[PBEsol] ordered Sn₀.₁Si₀.₄Ge₀.₅ (space group No. 8): V/N = 22.7 Å^3/atom
[PBEsol] La4Ni3O10 (space group I4/mmm): cell length a = 3.800 Å, c lattice constant = 27.44 Å, density ρ = 7.477 g cm⁻³, mean nearest-neighbor separation = 2.064 Å; vs measured: a = 3.843, c = 27.942 Å (single crystal, 301.15 K, single-crystal X-ray diffraction); La4Ni3O10 (Fmmm): density 7.16 g/cm³ (powder, 298 K, from literature cell parameters, X-ray density)
[PBE] indium gallium zinc oxide (space group No. 160), -1.5% equibiaxial strain in (0001) (remark: doubtful): hole effective mass (harmonic mean over directions) = 1.019 m_e
[GW (G0W0@PBEsol)] ordered Zr₀.₅Ti₀.₅O₂ (space group No. 115): calculated minimum vertical band gap = 4.085 eV; vs measured: Zr0.5Ti0.5O2 (alloy, Pbcn): band gap 3.65 eV (diffuse reflectance at room temperature)
[LDA] Sr₂HfLaO₆ (space group No. 225): ΔEf = -3.16 eV per atom
[PBE] TaRuRhCo (space group No. 47), at 7.5 GPa: cell length a = 3.744 Å, lattice constant b = 3.783 Å, c lattice constant = 3.823 Å, density ρ = 13.61 g cm⁻³, mean nearest-neighbor separation = 2.661 Å, smallest first-neighbour distance of tantalum = 2.661 Å
[PBE+D3(BJ)] AlB₇N₈ (space group No. 44), at 8 GPa: longest Al bond length in the first coordination shell = 1.629 Å, (V − V0)/V0 = -13.43 %
[MACE-MPA-0 (machine-learned potential)] SnHg₃Hf₄O₁₂ (space group No. 204): Hill shear modulus = 58.92 GPa, polycrystalline Young's modulus (Hill) = 158.7 GPa, elastic stiffness coefficient c11 = 292.8 GPa, elastic stiffness coefficient c12 = 112.4 GPa, elastic stiffness coefficient c44 = 44.01 GPa, Poisson's ratio from the Hill-averaged bulk and shear moduli = 0.347
[PET-MAD-S 1.6 (machine-learned potential)] Pb2HfTiO6 (space group Pmm2), +2.4% biaxial strain in the (100) plane: V/N = 13.8 Å^3/atom
[WC] NiAu2InSn (space group P3m1): electronic density of states near the Fermi level (within about 0.2 eV) = 0.429 states/eV per atom
[PBE] zinc blende Si₀.₅Ge₀.₅, -1.2% equibiaxial strain in (110): V/N = 21.7 Å^3/atom
[PBEsol] CuAu-ordered GaAs₀.₅Sb₀.₅: V/N = 25.7 Å^3/atom
[PBEsol] TiGePTe₂, 2D sheet, in-plane εxx = εyy = +2% (remark: doubtful): electron work function = 5.06 eV
[LDA] Tl₃GeF₇ (space group No. 127), +1.6% (001) biaxial strain, out-of-plane dimension fixed: calculated minimum vertical band gap = 3.366 eV
[PBEsol] TiSSe, 2D sheet: electron work function = 5.52 eV
[SevenNet-l3i5 (machine-learned potential)] Na₃Bi₂PS₆ (space group No. 164): V/N = 22.6 Å^3/atom
[MACE-MPA-0 (machine-learned potential)] ordered SrHf₀.₅Zr₀.₅O₃ (space group No. 25): Hill shear modulus = 59.93 GPa, polycrystalline Young's modulus (Hill) = 157.6 GPa, Poisson's ratio from the Hill-averaged bulk and shear moduli = 0.315, vL (polycrystal) = 5.996 km/s, S-wave velocity of the polycrystalline material = 3.117 km/s, θD from elastic constants = 425.3 K
[SevenNet-l3i5 (machine-learned potential)] CuBiBr₄ (space group No. 65) (remark: doubtful: it relaxed to a cell whose proportions differ from the given one's by over 8%): min. optical phonon freq. at Γ (imag. as negative) = -33.05 cm-1
[PBEsol] TaP (space group P63mc): V/N = 18.6 Å^3/atom
[SCAN] ordered LiTa₀.₅Nb₀.₅O₃ (space group No. 25) (remark: doubtful): me* = 0.50 m_e
[r²SCAN] InGaScAlSe₆ (space group No. 146) (remark: doubtful: it includes the strain energy of another functional's geometry): ΔEf = -0.97 eV per atom
[PBE] rock salt carborundum (space group No. 225) (remark: doubtful: it includes the strain energy of another functional's geometry): structural energy difference relative to the R3m form = 742.6 meV/atom
[PBEsol] SrCd₄S₅ (space group No. 166), at 3 GPa (remark: doubtful): hole effective mass (harmonic mean over directions) = 0.487 m_e
[vdW-DF-cx] GeBi2Sb2Te7 (space group P3m1) (remark: doubtful: the gap is so narrow that the bands may be inverted): me* = 0.12 m_e